{"compound": "tantalum diboride", "space_group": "Pmmn", "experiment": "TaB2 (P6/mmm): volume = 8.90 Å³/atom (diffraction)", "method": "BEEF-vdW", "volume [Å³ per atom]": 10.5}
{"compound": "AlTlBi2", "space_group": "I-42d", "method": "SevenNet-0 (machine-learned potential)", "volume [Å³ per atom]": 38.6}
{"compound": "In2BNAs2", "space_group": "P3m1", "method": "hybrid DFT (HSE06)", "volume [Å³ per atom]": 18.9}
{"compound": "MoSiGe", "space_group": "P3212", "system": "+0.75% isotropic strain within the (0001) plane", "method": "PET-MAD-S 1.6 (machine-learned potential)", "energy relative to the unstrained cell [meV/atom]": 1.568, "mean in-plane stress, positive in tension [GPa]": 2.323}
{"compound": "AgYPd2", "space_group": "P4/mmm", "method": "PET-OMat-S (machine-learned potential)", "bulk modulus [GPa]": 97}
{"compound": "Ti3CuRh2", "space_group": "Cmmm", "method": "PET-OMat-S (machine-learned potential)", "energy of formation [eV per atom]": -0.52}
{"compound": "CaAgMgSi2", "space_group": "I-4m2", "method": "DFT (r2SCAN)", "energy of formation [eV per atom]": -0.37}
{"compound": "AgCsH2I4", "space_group": "I422", "method": "DFT (LDA)", "volume [Å³ per atom]": 30.1}
{"compound": "D022 Pt3V", "system": "+3% (100) biaxial strain, out-of-plane dimension fixed", "method": "MEAM (force field)", "lowest optical phonon at the zone centre (negative if imaginary) [cm⁻¹]": 98.03}
{"compound": "Al5Cu", "space_group": "Pmmm", "system": "keeping the AgAl5 lattice", "method": "hybrid DFT (HSE06)", "density of states within about 0.2 eV of the Fermi level [states/eV per atom]": 0.294}
{"compound": "Cu2ZrCa", "space_group": "P4/mmm", "method": "optB88-vdW", "remark": "doubtful", "mean Fermi velocity [10⁵ m/s]": 2.912}
{"compound": "Sr4Au2N", "space_group": "I4/mmm", "method": "mTASK", "density of states within about 0.2 eV of the Fermi level [states/eV per atom]": 0.388}
{"compound": "PbSi4O9", "space_group": "C2", "method": "DFT (LDA)", "remark": "doubtful: it includes the strain energy of another functional's geometry", "energy of formation [eV per atom]": -2.91}
{"compound": "B5P3AsSb", "space_group": "R3m", "method": "MS1", "remark": "doubtful: it includes the strain energy of another functional's geometry", "energy of formation [eV per atom]": -0.16}
{"compound": "Mn3Ca2As2O2", "space_group": "I-4m2", "method": "PBEsol+U+SOC", "net moment [μB per atom]": 0.53}
{"compound": "SrAl2Ga2S7", "space_group": "P-1", "method": "optPBE-vdW", "mean electron mass [electron masses]": 0.39}